Simulation summary

SrPtGe3 (#107), under uniaxial strain of +3.6% in the [001] direction | GGA-PBEsol | cell volume per atom: 20.4 Å^3/atom
ZnTe (#186), at a pressure of 2 GPa | GLLB-SC | theoretical minimum direct energy gap: 2.110 eV; vs observed: ZnTe (cubic, F-43m) at ambient pressure: band gap = 2.25 eV (300 K)
η-AuSn4 (#68), under uniaxial strain of +1.5% in the [100] direction | r²SCAN | cell volume per atom: 25.6 Å^3/atom; vs observed: unstrained AuSn4 (Aea2): volume = 24.84 Å³/atom (diffraction)
CaCu2GaSi (#107) | PET-OMat-S (machine-learned potential) (remark: without LO-TO splitting) | top zone-centre optical mode: 307 1/cm
Heusler TiCo2Al (#225), under uniaxial strain of +2% in the [110] direction | SevenNet-l3i5 (machine-learned potential) | elastic strain energy: 2.033 meV/atom | applied uniaxial stress (σ > 0 for tension): 2.691 GPa
Fr2CuAgTiTe4 (C222) | r²SCAN+D3(BJ) | ΔEf: -0.82 eV/atom
Ge5SSe3Te (#160), at a pressure of 6 GPa | HSEsol+SOC | theoretical minimum direct energy gap: 0.243 eV
HfV3C2N2 (#47) | GGA-PBEsol | lowest optical phonon frequency at Γ (imaginary shown as negative): 110.8 1/cm
PtNiTe4 (P2/m) | vdW-DF-C09 (remark: without LO-TO splitting) | top zone-centre optical mode: 231 1/cm
KICl (#8) | HISS | Debye temperature derived from elastic moduli: 96.28 K
Al2AuZn3 (#166) | GGA-PBEsol | ΔEf: 0.01 eV/atom
SrBeSbH (#156) | r²SCAN | harmonic average of the effective mass of holes over crystal directions: 0.417 m0
Pt4Te3SSe4 (#8) | HSE06+D3(BJ) | density of states N(E) averaged over approximately EF ± 0.4 eV: 0.225 states/eV per atom | energy of mixing ΔE_mix (reference states: PtSSe and PtTeSe, both in space group P2/m): 14.01 meV/atom
Ti2AgCu (#99), cell parameters taken from Hf2AgCu | PET-MAD-S 1.6 (machine-learned potential) | lowest optical phonon frequency at Γ (imaginary shown as negative): 109.3 1/cm
Ge2PtS2Te (P3m1) | PET-OMAD-S (machine-learned potential) | cell volume per atom: 19.3 Å^3/atom
Li2BeSiTe4 (#82) | r²SCAN | cell volume per atom: 27.6 Å^3/atom
Y2TaVO8 (I-4m2) | r²SCAN (remark: doubtful) | harmonic average of the effective mass of holes over crystal directions: 6.862 m0
CsKRb2Li4Te4 (#107), (001) biaxial strain, ε = -1.5% | r²SCAN | cell volume per atom: 32.3 Å^3/atom
epsilon-Ti2N (P42/mnm), -3% biaxial strain in the (110) plane | HSE | theoretical electronic band gap: 0.00 eV
D022 VAl3, shear strain of +6.75% between the [100] and [001] directions | HSE (remark: without LO-TO splitting) | top zone-centre optical mode: 404 1/cm
ScTi2Si2 (#127) | PBEsol+DMFT | maximum long-time d-shell magnetic moment in the paramagnetic phase: 0.193 μ_B | largest instantaneous d-shell moment m_inst: 1.656 μ_B | mass enhancement m*/m: 1.134
C2BrNO (#2), at a pressure of 1.5 GPa | r²SCAN+D3(BJ) (remark: without LO-TO splitting) | top zone-centre optical mode: 2295 1/cm
Hf5Pt3 (P-4m2), +1% uniaxial strain along [001] | r²SCAN | density of states N(E) averaged over approximately EF ± 0.2 eV: 0.667 states/eV per atom | elastic strain energy: 1.749 meV/atom | applied uniaxial stress (σ > 0 for tension): 2.747 GPa
Pd2CuSn4 (#166), at a pressure of 4 GPa | BEEF-vdW | density of states N(E) averaged over approximately EF ± 0.2 eV: 0.385 states/eV per atom